LaCN2Cl (P21/m)
functional: PET-OMAD-S (machine-learned potential)
volume: 16.0 Å³/atom
experiment: volume 15.92 Å³/atom (diffraction)

Hf4Ti3N7 (R-3m), +4.5% strain applied along the [0001] axis
functional: r2SCAN
lattice constant a: 3.092 Å
lattice constant c: 55.57 Å
density: 10.35 g/cm³
mean distance to the nearest neighbour: 2.209 Å
shortest distance from Hf to its first shell of neighbours: 2.239 Å
longest distance from Hf to its first shell of neighbours: 2.268 Å